Simulation summary

cubic perovskite CsCdBr₃ (Pm3̄m) was studied in DFT (r2SCAN), where its calculated smallest direct gap equals 1.752 eV. Measurements on CsCdBr3 (P63/mmc) find an optical gap of 4.1 eV (experimental value quoted from earlier work).